Calculated properties

According to DFT (r2SCAN), Sr$_3$TiO$_5$ [P4/mmm] (NSP calculation) has a density of 4.94 g/cm³ and a cohesive energy of 5.94 eV/atom.

According to DFT (r2SCAN), Ru$_7$C [P2$_1$] has a volume of 13 Å³/atom.

At the r2SCAN+rVV10 level, Th$_2$OsH$_3$O$_2$ [Immm] shows a density of 11.75 g/cm³, an energy above competing phases of 85 meV/atom, a cohesive energy of 6.05 eV/atom and a states at Fermi level of 0.14 per eV per atom.

At the hybrid DFT (HSE06) level, Li4Tc2ON4 [Pmma] shows a net magnetic moment of 0.0 μB/atom.

According to PET-MAD, harmonic, on a structure that the potential relaxed and DFT didn't, W$_3$Ru$_3$Cd [Cm] has a lowest optical phonon at Γ (negative if imaginary) by a learned potential of 3 cm⁻¹, a highest phonon at Γ without the LO shift by a learned potential of 234 cm⁻¹, a lowest phonon among the waves that double the cell (negative if imaginary) by a learned potential of -27 cm⁻¹, a most imaginary phonon (negative, or 0 if there is none) by a learned potential of -27 cm⁻¹ and a top of the phonon spectrum by a learned potential of 253 cm⁻¹.

According to DFT (r2SCAN), W2O3 [R-3c] (plane: (0 0 1), along: 1 0 0) has an ideal shear strength of the (001) planes along a of 29.8 GPa and a shear strain at the peak stress of 15 %.

According to r2SCAN+rVV10, the (3 0 -1) surface of Ru$_2$OBr$_2$Cl$_4$ [Cm] (remark: may be polar) has a surface energy of 0.2 J/m2.

According to r2SCAN+U, Ti2O3 [P21] has a volume of 11 Å³/atom. When Ti2O3 (R-3c) is measured, the volume is 10.44 Å³/atom (diffraction).